Computed values

RuAlCl₆ (R3̄m), uniaxial [0001] strain of +2% / PBEsol+SOC (remark: not the ground state) / largest spin moment on one atom: 0.724 μB / largest orbital moment on one atom, in size: 0.732 μB
V₃Pd (Cmmm) / hybrid DFT (HSE06) / theoretical band gap: 0.00 eV; vs lab value: V3Pd (A15, Pm-3n): band gap 0 eV (a metal, no gap)
aluminum phosphide (AlP) (P4₂/mnm) / DFT (PBEsol) / lowest optical phonon at the zone centre (negative if imaginary): 42.60 cm⁻¹
ZrTiZnN (P2/m) / DFT (r2SCAN) / density of states within about 0.4 eV of the Fermi level: 0.505 states/eV per atom / highest zone-centre vibration of the computed cell: 597.0 cm⁻¹ / energy of mixing from Ti2ZnN and Zr2ZnN in the R-3m structure: 61.18 meV/atom
In2BNP2 (Cm), -0.75% uniaxial strain along [001] / DFT (r2SCAN) / lowest optical phonon at the zone centre (negative if imaginary): 78.48 cm⁻¹
rock-salt gallium nitride / DFT (PBEsol) (remark: doubtful: two programs disagree under PBEsol) / mean lattice thermal conductivity at 300 K: 9.006 W/(m K) / mean lattice thermal conductivity at 300 K with a single isotope of each element: 9.053 W/(m K); vs lab value: GaN (phase not stated): thermal conductivity 2.3 W/(cm K) (single crystal, 298 K, freestanding, 200 um thick, steady-state four-probe)
Ba4S3O (C2/m) / r2SCAN+rVV10 / volume: 28.9 Å³/atom
Y₄Hf₃ZrPb₄ (C2/m) / PET-OMat-S (machine-learned potential) (remark: without LO-TO splitting) / top optical phonon: 159 cm-1
MoWPt₈ (P4/m) / LAK / density of states within about 0.4 eV of the Fermi level: 0.838 states/eV per atom / energy of mixing from MoPt4 and WPt4 in the I4/m structure: 0.092 meV/atom
NbCu2Pt (P4/mmm), on the lattice of NbRu2Pt / PBEsol+SOC / theoretical band gap: 0.00 eV
InAsS (P2₁/m), uniaxial ε_[100] = +2.4%, ε_⊥ = 0 / DFT (PBEsol) / energy relative to the unstrained cell: 2.876 meV/atom / uniaxial stress, positive in tension: 1.713 GPa
ScTaO4 (I41md) / SevenNet-0 (machine-learned potential) / shear modulus (Hill average): 81.35 GPa / Young's modulus (Hill average): 213.2 GPa / elastic constant C11: 372.9 GPa / elastic constant C12: 32.17 GPa / elastic constant C13: 134.0 GPa / elastic constant C33: 356.5 GPa
Ca4ZnCdAs4 (Cm) / DFT (r2SCAN) / theoretical smallest direct gap: 1.306 eV
Mg₄ZnS₂Te₂Se (Cm) / DFT (r2SCAN) / static permittivity: 7.5
Lu2NiZnSi2 (Pmm2) / hybrid DFT (HSE06) (remark: doubtful: it includes the strain energy of another functional's geometry) / energy of formation: -0.70 eV/atom
silicon carbide (SiC) (P6̄m2), uniaxial [112̄0] strain of +1% / vdW-DF3-opt1 / theoretical smallest direct gap: 1.772 eV; vs lab value: unstrained SiC (3C, F-43m): smallest direct gap 6.0 eV (298 K)
Pd₃Ge (I4/mcm) / r2SCAN+SOC / volume: 14.9 Å³/atom
Au2ZnSnSTe3 (Cm) / DFT (PBEsol) / volume: 28.5 Å³/atom
Cd2Zn3Te5 (I-4m2) / DFT (PBEsol) / bulk modulus: 46 GPa
BVO (BiVO₄) (C2/m), using the InVO₄ cell parameters / DFT (PBEsol) (remark: without LO-TO splitting) / top optical phonon: 939 cm-1; vs lab value: unstrained BiVO4 (C2/c): highest zone-centre phonon 831 cm⁻¹ (295 K, Raman scattering)
Y₂SSe₂ (C2/m) / DFT (PBEsol) / lowest optical phonon at the zone centre (negative if imaginary): 75.93 cm⁻¹ / mean electronic relative permittivity: 7.307 / mean lattice thermal conductivity at 300 K: 3.765 W/(m K) / mean lattice thermal conductivity at 300 K with a single isotope of each element: 3.806 W/(m K) / long-wavelength refractive index (mean over directions): 2.703
YPd₂ZnGa₂ (P3̄m1) / optB88-vdW / density of states within about 0.2 eV of the Fermi level: 0.444 states/eV per atom
IrGe2 (Fm-3m) / DFT (PBEsol) / lowest optical phonon at the zone centre (negative if imaginary): 168.3 cm⁻¹ / electron-phonon coupling constant λ: 0.718 / electrons' mean free path at 300 K: 5.991 nm
TiSeTe (P6₃mc), using the ZrSeTe cell parameters / DFT (LDA) / density of states within about 0.2 eV of the Fermi level: 0.549 states/eV per atom
Na3Ag3Sb2 (R-3m), -1% uniaxial strain along [0001] / MACE-MPA-0 (machine-learned potential) / lowest optical phonon at the zone centre (negative if imaginary): 43.39 cm⁻¹
lithium fluoride (LiF) (Fm3̄m), (110) plane strained biaxially by +0.8% / DFT (LDA) / energy relative to the unstrained cell: 0.241 meV/atom / mean in-plane stress, positive in tension: 1.464 GPa
GaAl₂PAs₂ (P3m1), at p = 4 GPa / hybrid DFT (HSE06) / theoretical smallest direct gap: 2.620 eV
Ge₄S₅O₃ (P1) / hybrid DFT (HSE06) / hole mass (harmonic mean over directions): 2.006 m_e / shear modulus (Hill average): 18.78 GPa / Young's modulus (Hill average): 43.49 GPa / highest zone-centre vibration of the computed cell: 855.8 cm⁻¹ / energy of mixing from GeO2 and GeS2 in the P41212 structure: 58.73 meV/atom / Poisson's ratio (Hill average): 0.158
As2Se3 (C2/m) / HSE06+D3(BJ) (remark: without LO-TO splitting) / top optical phonon: 262 cm-1
MgZn₄Te₂Se₃ (P1) / DFT (r2SCAN) / hole mass (harmonic mean over directions): 0.355 m_e / highest zone-centre vibration of the computed cell: 289.5 cm⁻¹ / energy of mixing from MgZn4Se5 and MgZn4Te5 in the I-4 structure: 19.85 meV/atom
hexagonal diamond Si (P63/mmc), +1.5% shear strain between [1-100] and [0001] / hybrid DFT (HSE06) / theoretical smallest direct gap: 1.669 eV / energy relative to the unstrained cell: 0.760 meV/atom / shear stress: 0.808 GPa; vs lab value: unstrained Si (phase not stated): smallest direct gap 3.4 eV (4.2 K, at the Γ point)
CsPbSe3 (P-1) / DFT (r2SCAN) (remark: doubtful) / hole mass (harmonic mean over directions): 0.962 m_e